Calculated properties

MnSr2O3Cl (P4/nmm), (100) surface plane, 7.7 Å thick film by HSE06 -> electron affinity 2.68 eV
stannite CZTSe, tin-site tungsten, 1 in every 4 substituted by r2SCAN -> substitution energy 1.77 eV
lanthanum tantalate (C2/c) by MACE-MPA-0+D3(BJ) (machine-learned potential) -> mean atomic volume 13.8 Å^3/atom; vs experiment: LaTaO4 (Cmc21): volume 13.72 Å³/atom (diffraction)
AuTi2 (I4/mmm), (001) surface plane, 22.3 Å thick film by HSE03 (remark: doubtful: it includes the strain energy of another functional's geometry) -> surface energy γ 3.13 J/m²